We ran GFN1-xTB (tight binding) on SnGe in F-43m and found that its shear modulus (Hill average) is 22.67 GPa, its Young's modulus (Hill average) is 60.92 GPa, its elastic constant C11 is 86.30 GPa, its elastic constant C12 is 54.35 GPa and its elastic constant C44 is 28.66 GPa.
We ran MACE-MPA-0 (machine-learned potential) on WGeTi in C2/m (remark: doubtful) and found that its shear modulus (Hill average) is 46.86 GPa, its Young's modulus (Hill average) is 129.4 GPa, its Poisson's ratio (Hill average) is 0.381, its longitudinal speed of sound in a polycrystal is 4.831 km/s, its transverse speed of sound in a polycrystal is 2.121 km/s and its elastic Debye temperature is 281.9 K.
We ran MACE-MPA-0 (machine-learned potential) on Pb2SSe in C2/m and found that its shear modulus (Hill average) is 22.62 GPa and its Young's modulus (Hill average) is 58.34 GPa.
When Fe3Si in Pm-3m is calculated with PET-OMat-S (machine-learned potential), the shear modulus (Hill average) is 69.59 GPa, the Young's modulus (Hill average) is 185.6 GPa, the elastic constant C11 is 230.7 GPa, the elastic constant C12 is 162.8 GPa, the elastic constant C44 is 112.2 GPa and the Poisson's ratio (Hill average) is 0.333. When Fe3Si (Fm-3m) is measured, the shear modulus is 88 GPa (experimental value quoted from Rausch and Kayser) and the Young's modulus is 200 GPa (polycrystal, 293 K, flexural resonance).
When β-tin nitride is calculated with SevenNet-l3i5 (machine-learned potential), the shear modulus (Hill average) is 35.98 GPa, the Young's modulus (Hill average) is 96.88 GPa, the elastic constant C11 is 145.8 GPa, the elastic constant C12 is 88.84 GPa, the elastic constant C13 is 64.49 GPa and the elastic constant C33 is 224.8 GPa. In the lab, Sn3N4 (γ, spinel, Fd-3m) shows a shear modulus of 64 GPa (nanoindentation).
We ran MACE-MPA-0 (machine-learned potential) on Al2TiLa3O9 in #123 and found that its shear modulus (Hill average) is 109.9 GPa, its Young's modulus (Hill average) is 278.4 GPa, its elastic constant C11 is 337.9 GPa, its elastic constant C12 is 132.2 GPa, its elastic constant C13 is 136.8 GPa and its elastic constant C33 is 306.2 GPa.
We ran r2SCAN meta-GGA on FeSi-type RuGe and found that its shear modulus (Hill average) is 89.62 GPa, its Young's modulus (Hill average) is 231.7 GPa, its elastic constant C11 is 260.5 GPa, its elastic constant C12 is 149.5 GPa and its elastic constant C44 is 123.6 GPa.
When ZnMg5S5Se in #3 is calculated with PET-OMAD-S (machine-learned potential), the shear modulus (Hill average) is 18.00 GPa, the Young's modulus (Hill average) is 48.82 GPa, the Poisson's ratio (Hill average) is 0.356, the longitudinal speed of sound in a polycrystal is 5.544 km/s, the transverse speed of sound in a polycrystal is 2.622 km/s and the elastic Debye temperature is 311.0 K.
We ran PET-OMat-S (machine-learned potential) on MoNiGeSi in P21/m and found that its shear modulus (Hill average) is 62.46 GPa and its Young's modulus (Hill average) is 165.2 GPa.
We ran PET-MAD-S 1.6 (machine-learned potential) on TiNb2C3 in #164 and found that its shear modulus (Hill average) is 163.2 GPa, its Young's modulus (Hill average) is 399.2 GPa, its elastic constant C11 is 450.8 GPa, its elastic constant C12 is 120.4 GPa, its elastic constant C13 is 152.8 GPa and its elastic constant C33 is 408.0 GPa.
When Rb3Cl2Br in #187 is calculated with PBE+D3(BJ), the shear modulus (Hill average) is 6.50 GPa, the Young's modulus (Hill average) is 17.18 GPa, the elastic constant C11 is 20.78 GPa, the elastic constant C12 is 13.83 GPa and the elastic constant C13 is 10.64 GPa.
We ran PET-OMat-S (machine-learned potential) on PtFeLu in #74 and found that its shear modulus (Hill average) is 62.58 GPa and its Young's modulus (Hill average) is 159.5 GPa.
When Li2Na3F5 in #166 is calculated with PET-MAD-S 1.6 (machine-learned potential), the shear modulus (Hill average) is 30.61 GPa, the Young's modulus (Hill average) is 78.29 GPa, the elastic constant C11 is 90.58 GPa, the elastic constant C12 is 45.27 GPa, the elastic constant C13 is 36.94 GPa and the elastic constant C33 is 112.2 GPa.
When Ta2S5 in #139 is calculated with MACE-MPA-0 (machine-learned potential), the shear modulus (Hill average) is 16.78 GPa, the Young's modulus (Hill average) is 46.19 GPa and the energy relative to the Pmm2 structure is 84.19 meV/atom.
When trigonal selenium is calculated with DFT (PBE), the shear modulus (Hill average) is 6.53 GPa, the Young's modulus (Hill average) is 15.98 GPa, the elastic constant C11 is 7.83 GPa, the elastic constant C12 is 2.58 GPa and the elastic constant C13 is 9.50 GPa. Experimentally, it has a shear modulus of 6.6 GPa (trigonal gray, polycrystal), a Young's modulus of 23.4 GPa (hexagonal, isotropic average of single-crystal elastic constants, ultrasonics), a C11 of 18.7 GPa (hexagonal, single crystal, 300 K), a C12 of 7.1 GPa (hexagonal, single crystal, 300 K) and a C13 of 20.2 GPa (at room temperature, on a single crystal).
When Hg3SeTe2 in Imm2 is calculated with DFT-LDA (remark: doubtful), the shear modulus (Hill average) is 14.45 GPa, the Young's modulus (Hill average) is 39.51 GPa, the Poisson's ratio (Hill average) is 0.367, the longitudinal speed of sound in a polycrystal is 2.911 km/s, the transverse speed of sound in a polycrystal is 1.334 km/s and the elastic Debye temperature is 141.1 K.
We ran SevenNet-0 (machine-learned potential) on Fe4Os4La3B6 in #42 and found that its shear modulus (Hill average) is 56.92 GPa, its Young's modulus (Hill average) is 156.0 GPa, its Poisson's ratio (Hill average) is 0.370, its longitudinal speed of sound in a polycrystal is 5.068 km/s, its transverse speed of sound in a polycrystal is 2.301 km/s and its elastic Debye temperature is 325.9 K.
When HgSrBaAs2 in #156 is calculated with PET-MAD-S 1.6 (machine-learned potential), the shear modulus (Hill average) is 18.61 GPa, the Young's modulus (Hill average) is 48.26 GPa, the elastic constant C11 is 68.79 GPa, the elastic constant C12 is 32.81 GPa, the elastic constant C13 is 27.12 GPa and the elastic constant C33 is 50.25 GPa.
We ran vdW-DF-cx on Cs2FCl in R-3m and found that its shear modulus (Hill average) is 9.59 GPa, its Young's modulus (Hill average) is 25.00 GPa, its elastic constant C11 is 30.29 GPa, its elastic constant C12 is 13.26 GPa and its elastic constant C13 is 18.01 GPa.
When GeSnO3 in Pm-3m is calculated with DFT-LDA, the shear modulus (Hill average) is 82.32 GPa, the Young's modulus (Hill average) is 215.0 GPa, the elastic constant C11 is 342.5 GPa, the elastic constant C12 is 105.3 GPa and the elastic constant C44 is 64.24 GPa.
When GaB2N2P in P3m1 is calculated with MACE-MPA-0 (machine-learned potential), the shear modulus (Hill average) is 91.43 GPa, the Young's modulus (Hill average) is 237.9 GPa, the elastic constant C11 is 303.0 GPa, the elastic constant C12 is 144.5 GPa, the elastic constant C13 is 114.5 GPa and the elastic constant C33 is 456.3 GPa.
When MgZnGe2O6 in R3 is calculated with rigid-ion Morse (force field), the shear modulus (Hill average) is 89.70 GPa, the Young's modulus (Hill average) is 232.4 GPa, the elastic constant C11 is 383.4 GPa, the elastic constant C12 is 147.9 GPa, the elastic constant C13 is 88.80 GPa and the elastic constant C33 is 309.1 GPa.
We ran PET-MAD-S 1.6 (machine-learned potential) on AlGaN2 in #156 and found that its shear modulus (Hill average) is 118.0 GPa, its Young's modulus (Hill average) is 294.5 GPa, its elastic constant C11 is 368.7 GPa, its elastic constant C12 is 125.5 GPa, its elastic constant C13 is 96.01 GPa and its elastic constant C33 is 381.9 GPa.
When Pd6FeMn in #225 is calculated with PET-OMat-S (machine-learned potential), the shear modulus (Hill average) is 60.71 GPa, the Young's modulus (Hill average) is 160.9 GPa, the elastic constant C11 is 197.5 GPa, the elastic constant C12 is 130.8 GPa, the elastic constant C44 is 90.64 GPa and the Poisson's ratio (Hill average) is 0.325.
We ran PET-OMat-S (machine-learned potential) on Cu2SeTe in #187 and found that its shear modulus (Hill average) is 9.46 GPa, its Young's modulus (Hill average) is 27.29 GPa, its Poisson's ratio (Hill average) is 0.443, its longitudinal speed of sound in a polycrystal is 3.548 km/s, its transverse speed of sound in a polycrystal is 1.138 km/s and its elastic Debye temperature is 144.7 K.
We ran GFN1-xTB (tight binding) on Al2PAs in #9 and found that its shear modulus (Hill average) is 33.59 GPa, its Young's modulus (Hill average) is 86.70 GPa, its highest zone-centre vibration of the computed cell is 401.2 cm⁻¹ and its energy relative to the Cm order is 0.006 meV/atom.
When TiSiO4 in I-4 is calculated with rigid-ion Morse (force field), the shear modulus (Hill average) is 34.39 GPa, the Young's modulus (Hill average) is 93.32 GPa, the Poisson's ratio (Hill average) is 0.357, the longitudinal speed of sound in a polycrystal is 8.934 km/s, the transverse speed of sound in a polycrystal is 4.216 km/s and the elastic Debye temperature is 520.2 K.
When GaInSb2 in #156 is calculated with DFT (PBEsol), the shear modulus (Hill average) is 23.98 GPa, the Young's modulus (Hill average) is 61.28 GPa, the elastic constant C11 is 79.23 GPa, the elastic constant C12 is 31.87 GPa, the elastic constant C13 is 23.36 GPa and the elastic constant C33 is 98.73 GPa.
When InSc3N4 in #221 is calculated with DFT-LDA, the shear modulus (Hill average) is 147.6 GPa, the Young's modulus (Hill average) is 361.4 GPa, the elastic constant C11 is 403.3 GPa, the elastic constant C12 is 125.8 GPa and the elastic constant C44 is 153.8 GPa.
When Sc2YN3 in #12 is calculated with DFT (PBE), the shear modulus (Hill average) is 136.5 GPa and the Young's modulus (Hill average) is 327.4 GPa.
When K2AgInBr6 in Fm-3m is calculated with DFT (PBEsol) (remark: doubtful), the shear modulus (Hill average) is 9.38 GPa, the Young's modulus (Hill average) is 25.35 GPa, the elastic constant C11 is 46.66 GPa, the elastic constant C12 is 19.41 GPa, the elastic constant C44 is 7.27 GPa and the Poisson's ratio (Hill average) is 0.352.
When Re3TaS4Te4 in #160 is calculated with PET-MAD-S 1.6 (machine-learned potential), the shear modulus (Hill average) is 28.45 GPa, the Young's modulus (Hill average) is 74.69 GPa, the elastic constant C11 is 120.5 GPa, the elastic constant C12 is 56.34 GPa, the elastic constant C13 is 37.54 GPa and the elastic constant C33 is 100.5 GPa.